Computed values

MnP-type RhAs, uniaxial [001] strain of -0.8%; DFT (r2SCAN); volume: 15.6 Å³/atom; vs experimental value: unstrained RhAs (Pnma): volume 15.09 Å³/atom (diffraction)
Ti8FeCo3In4 (P1), under 4 GPa pressure; DFT (r2SCAN); volume: 16.1 Å³/atom
CdAl4Sb4Se (R3m), -2.4% uniaxial strain along [11-20]; DFT (r2SCAN); volume: 29.0 Å³/atom
PdNi2Si2 (I4/mmm); DFT-PBEsol; volume: 12.8 Å³/atom
Mo4Ag (I4/m); SevenNet-l3i5 (machine-learned potential); volume: 16.3 Å³/atom
cubic Na3SbSe4, under 6 GPa pressure; CHGNet 0.3.0 (machine-learned potential); volume: 20.5 Å³/atom; vs experimental value: Na3SbSe4 (I-43m) at ambient pressure: volume 26.38 Å³/atom (diffraction)
1T-HfSe2 (P-3m1); optB88-vdW; volume: 25.7 Å³/atom
Ag2Sn2SiGeSe8 (C2), -3% biaxial strain in the (010) plane; DFT (r2SCAN); volume: 29.0 Å³/atom
Si2CGe (Pmc21), (100) in-plane biaxial strain of -1.5%; DFT (r2SCAN); volume: 14.6 Å³/atom
GaAlNSb (P3m1); PET-MAD-S 1.6 (machine-learned potential); volume: 18.9 Å³/atom
Zr2OsCo (R-3m); PET-OMat-S (machine-learned potential) (remark: not the ground state); volume: 17.1 Å³/atom
Mg4Sc6HfZr (I4/mmm); DFT-PBEsol; volume: 22.8 Å³/atom
LaCeNi2Bi2 (P-4m2); DFT-PBEsol; volume: 23.6 Å³/atom
Ba2LaSbO6 (Fm-3m); SevenNet-l3i5 (machine-learned potential); volume: 16.7 Å³/atom
CaZnAs (C2/m); hybrid DFT (HSE06); volume: 23.1 Å³/atom
In2CoNiSn2 (R3m), +0.8% biaxial strain in the (11-20) plane; PET-MAD-S 1.6 (machine-learned potential); volume: 19.5 Å³/atom
AlB2-type NbB2 (P6/mmm), (10-10) in-plane biaxial strain of +2.4%; DFT-PBEsol; volume: 9.4 Å³/atom
SrLaGa8 (C2/m); DFT-PBEsol; volume: 20.5 Å³/atom
Ti4FeAu3 (P4/mmm); EAM (force field); volume: 17.0 Å³/atom
Hf2Sn3S6Se4 (P3m1), under 2 GPa pressure; SCAN+rVV10; volume: 22.6 Å³/atom
NaLaZr2O6 (C2/c); DFT (r2SCAN); volume: 17.0 Å³/atom
B4P3As (I-42m); DFT-PBEsol; volume: 12.0 Å³/atom
Ta3V2Ni (Cmmm); DFT-PBEsol; volume: 14.9 Å³/atom
TaMoW2Co8 (P3m1); BEEF-vdW; volume: 12.2 Å³/atom